Calculated properties

- Co<sub>2</sub>CdBa<sub>3</sub>O<sub>6</sub> (space group C2): r²SCAN+U bulk modulus 83 GPa
- AlGe (space group P-1): DFT (r2SCAN) bulk modulus 63 GPa
- HgSbO<sub>3</sub> (space group P4<sub>1</sub>2<sub>1</sub>2): DFT (r2SCAN) bulk modulus 130 GPa
- ScTe (space group Fm-3m): r²SCAN+rVV10 bulk modulus 70 GPa
- Th2S3-type Ti<sub>2</sub>O<sub>3</sub>: DFT (r2SCAN) bulk modulus 259 GPa; vs lab value: bulk modulus = 296 GPa (powder, synchrotron X-ray diffraction in a diamond anvil cell)
- full-Heusler SnTiFe<sub>2</sub>: DFT (r2SCAN) bulk modulus 132 GPa
- Ga<sub>2</sub>ZnIr<sub>2</sub>RuGe<sub>2</sub> (space group Pnn2): DFT (PBEsol) bulk modulus 182 GPa
- W<sub>4</sub>YbC<sub>4</sub> (space group I4/m): DFT (r2SCAN) bulk modulus 221 GPa
- NbTi<sub>2</sub>CN<sub>2</sub> (space group P6<sub>3</sub>mc): DFT (PBEsol) bulk modulus 304 GPa
- PbIn<sub>2</sub>Li (space group P4/mmm): DFT (r2SCAN) bulk modulus 40 GPa
- Ti<sub>2</sub>C (space group R-3m): DFT (r2SCAN) bulk modulus 143 GPa
- IrRe<sub>7</sub> (space group P6<sub>3</sub>/mmc): DFT (r2SCAN) bulk modulus 394 GPa
- PdCa<sub>9</sub> (space group Cmcm): DFT (r2SCAN) bulk modulus 20 GPa
- TaSi<sub>2</sub>P<sub>4</sub> (space group P6<sub>3</sub>/mmc): r²SCAN+D4 bulk modulus 54 GPa
- Ti<sub>5</sub>Sb<sub>3</sub> (space group P6<sub>3</sub>/mcm): DFT (r2SCAN) bulk modulus 108 GPa
- Ru<sub>2</sub>Ta<sub>3</sub> (space group P4/m): DFT (PBEsol) bulk modulus 262 GPa
- tetragonal LaVO4 (space group I41/amd): DFT (r2SCAN) bulk modulus 115 GPa; vs lab value: LaVO4 (I41/amd): bulk modulus = 93 GPa (nanostructure, high-pressure XRD)
- InBiSe (space group Pnma): r²SCAN+rVV10 bulk modulus 29 GPa
- RuMgScH<sub>6</sub> (space group F-43m): DFT (r2SCAN) bulk modulus 91 GPa
- Cr<sub>2</sub>NiO<sub>7</sub> (space group P2<sub>1</sub>/c): r²SCAN+U bulk modulus 24 GPa
- SiOSe (space group I2<sub>1</sub>2<sub>1</sub>2<sub>1</sub>): r²SCAN+rVV10 bulk modulus 36 GPa
- InSiPS (space group Cmc2<sub>1</sub>): r²SCAN+rVV10 bulk modulus 33 GPa
- AlGaOs<sub>2</sub>FeSi<sub>3</sub> (space group P-1): DFT (r2SCAN) bulk modulus 206 GPa
- Mg<sub>3</sub>YAs<sub>3</sub> (space group R-3): DFT (r2SCAN) bulk modulus 59 GPa
- Li<sub>3</sub>Se<sub>4</sub> (space group P-1): r²SCAN+rVV10 bulk modulus 26 GPa
- Hf<sub>2</sub>AsTe<sub>2</sub> (space group R-3m): r²SCAN+rVV10 bulk modulus 43 GPa
- CdSr<sub>2</sub>H<sub>4</sub>F<sub>2</sub> (space group I4/mmm): DFT (r2SCAN) bulk modulus 51 GPa
- Al<sub>2</sub>Co<sub>4</sub>MnSc (space group P4/mmm): DFT (PBEsol) bulk modulus 183 GPa
- Hf<sub>5</sub>Si<sub>3</sub> (space group I4/mcm): DFT (r2SCAN) bulk modulus 145 GPa
- Ca<sub>11</sub>Li<sub>2</sub>Si<sub>4</sub>S<sub>14</sub> (space group P-3m1): r²SCAN+rVV10 bulk modulus 62 GPa
- wurtzite-derived Mg<sub>2</sub>SbN<sub>3</sub>: DFT (r2SCAN) bulk modulus 125 GPa
- IrFeO<sub>2</sub> (space group R-3m): r²SCAN+U bulk modulus 222 GPa